Calculated properties

Q: What does r2SCAN+U give for NiCuAsO4 [P-1, No. 2]?
A: The volume is 13 Å^3/atom.

Task: estimate the r2SCAN meta-GGA result for In5LiSe8 [R-3m, No. 166].
Answer: volume 26 Å^3/atom

Task: estimate the r2SCAN meta-GGA result for Al4Co25 [I-43m, No. 217].
Answer: volume 11 Å^3/atom

Task: estimate the r2SCAN meta-GGA result for Ti12SiN16 [I-43m].
Answer: volume 10 Å^3/atom

Task: estimate the r2SCANh result for Hg2AgBSe4 [I-4, No. 82].
Answer: volume 24 Å^3/atom

Q: What does r2SCAN meta-GGA give for monoclinic vaterite (CaCO3) [C2/c, No. 15]?
A: The volume is 13 Å^3/atom.
Experimentally, it has a volume of 12.03 Å³/atom (diffraction).

Q: What does r2SCAN meta-GGA give for Al9O16As [P21, No. 4]?
A: The volume is 10 Å^3/atom.

Task: estimate the r2SCAN meta-GGA result for Ir3O8 [R-3, No. 148].
Answer: volume 11 Å^3/atom

Task: estimate the r2SCAN meta-GGA result for Li2HfSe3 [C2/m].
Answer: volume 21 Å^3/atom

Q: What does r2SCAN meta-GGA give for Zn3AsTe2 [Cc]?
A: The volume is 26 Å^3/atom.

Q: What does r2SCAN+U+rVV10 give for CuCo3Si4O10Cl3 [Cm]?
A: The volume is 13 Å^3/atom.

Q: What does r2SCAN+U give for Cr2MoO6 [Pbcn]?
A: The volume is 10 Å^3/atom.

Q: What does r2SCAN+rVV10 give for Al6Hg3Ge2SiAs12 [I222, No. 23]?
A: The volume is 24 Å^3/atom.

Task: estimate the r2SCAN meta-GGA result for Al4Sc6B9 [P-3m1, No. 164].
Answer: volume 12 Å^3/atom

Task: estimate the HSEsol result for Cs20BiAs3S16F8 [Amm2].
Answer: volume 36 Å^3/atom

Task: estimate the r2SCAN meta-GGA result for AlMnFe2 [I4/mmm, No. 139].
Answer: volume 13 Å^3/atom